When unstrained BN (F-43m) is measured, the Debye temperature is 1860 K (calorimetric, T→0 limit from published cryogenic heat capacities). When unstrained BN (zinc blende, F-43m) is measured, the longitudinal speed of sound is 16420 m/s (average calculated from measured elastic moduli) and the transverse speed of sound is 10780 m/s (average calculated from measured elastic moduli). BN (F-43m) (-1% uniaxial strain along [110]) was studied in PBEsol, where its speed of sound (longitudinal, polycrystalline) equals 16.14 km/s, its transverse sound velocity vt of the polycrystalline aggregate equals 10.54 km/s and its Debye temperature ΘD from the average sound velocity equals 1913 K.